Simulation summary

tetragonal NaBZrO4 (I-4) | DFT (PBEsol) (remark: without LO-TO splitting) | highest-frequency Γ mode without LO–TO splitting 920 cm-1
TiSe (P63/mmc), +1% uniaxial strain along [0001], other dimensions held | DFT (LDA) (remark: without LO-TO splitting) | highest-frequency Γ mode without LO–TO splitting 267 cm-1
tetragonal barium platinum oxide (Ba3PtO4) (I4/mmm), (001) biaxial strain, ε = -0.5% | hybrid DFT (HSE06) (remark: without LO-TO splitting) | highest-frequency Γ mode without LO–TO splitting 654 cm-1
tetragonal Bi2O2Te (bismuth oxytelluride) (I4/mmm), +3% strain along [001], no Poisson relaxation | hybrid DFT (HSE06) (remark: without LO-TO splitting) | highest-frequency Γ mode without LO–TO splitting 394 cm-1
calcium dicarbide-III (C2/m) | PET-MAD-S 1.6+D3(BJ) (machine-learned potential) (remark: without LO-TO splitting) | highest-frequency Γ mode without LO–TO splitting 1929 cm-1; vs measured: CaC2 (I4/mmm): highest zone-centre phonon = 1860 cm⁻¹ (powder)
Al5N4Sb (R3m) | DFT (PBEsol) (remark: without LO-TO splitting) | highest-frequency Γ mode without LO–TO splitting 807 cm-1
orthorhombic intermetallic PtCu2 (Cmcm) | DFT (r2SCAN) (remark: without LO-TO splitting) | highest-frequency Γ mode without LO–TO splitting 227 cm-1
Ta3Tl (P4/mmm) | vdW-DF3-opt1 (remark: without LO-TO splitting) | highest-frequency Γ mode without LO–TO splitting 181 cm-1